DFT results

Crystal & Space group & System & Method & Polycrystalline longitudinal elastic wave velocity vl [km s⁻¹] & Transverse sound velocity vt of the polycrystalline aggregate [km s⁻¹] & Debye temperature from elastic constants [K] & observed \\
\hline
MgZrIrNi & F-43m & - & PET-OMat-S (machine-learned potential) & 4.606 & 2.058 & 274.1 & - \\
Al3BP2As2 & Pmm2 & - & DFT (LDA) & 6.982 & 3.928 & 489.3 & - \\
MgO & Fm-3m & - & DFT-r2SCAN & 9.912 & 6.187 & 967.5 & longitudinal speed of sound = 9.7 km/s (rock salt, polycrystal), transverse speed of sound = 6.039 km/s (rock salt, 293 K, Hill average of single-crystal constants, resonance), Debye temperature = 946 K (limit as T approaches 0 K) \\
TiRu6Rh & Fm-3m & - & PET-OMat-S (machine-learned potential) & 6.142 & 3.339 & 459.8 & - \\
monoclinic Sr2CaIn3Bi6 intermetallic & C2/m, monoclinic & - & DFT-r2SCAN & 2.652 & 1.328 & 141.6 & - \\
LiZnAs & F-43m & on the lattice of LiZnP & PET-OMat-S+D3(BJ) (machine-learned potential) & 5.877 & 3.365 & 451.9 & - \\
cubic W3Cu intermetallic & Pm-3n, cubic & - & PET-OMAD-S (machine-learned potential) & 4.694 & 2.323 & 317.1 & - \\
triclinic GaAl4PN4 & P1, triclinic & - & DFT-PBEsol & 8.876 & 5.006 & 721.0 & - \\
Pt4Pd4ZnAg & C2/m & - & DFT-PBEsol & 4.388 & 1.965 & 269.0 & - \\
NiAs-type nickel(II) sulfide & - & - & DFT-PBEsol & 5.670 & 1.960 & 284.0 & Debye temperature = 373 K (calorimetric, low-temperature heat capacity) \\
triclinic Mg3Hf4Zr2 intermetallic & P-1, triclinic & - & DFT-r2SCAN & 4.335 & 2.569 & 298.4 & - \\
orthorhombic Al2Ga2P2AsSb & Pmm2, orthorhombic & - & GFN1-xTB (tight binding) & 5.165 & 2.760 & 322.1 & - \\
HfFeCoGa & F-43m & - & PET-OMat-S (machine-learned potential) & 5.209 & 2.967 & 412.0 & - \\
cubic Ca4Ni intermetallic & Pm-3m, cubic & - & MACE-MPA-0 (machine-learned potential) & 4.428 & 2.516 & 254.2 & - \\
V10InGa & C2/m & - & DFT-HSE06 & 6.479 & 3.434 & 476.3 & - \\
cubic barium arsenide Ba2As & Fm-3m, cubic & - & PET-OMAD-S (machine-learned potential) & 3.519 & 2.135 & 207.8 & - \\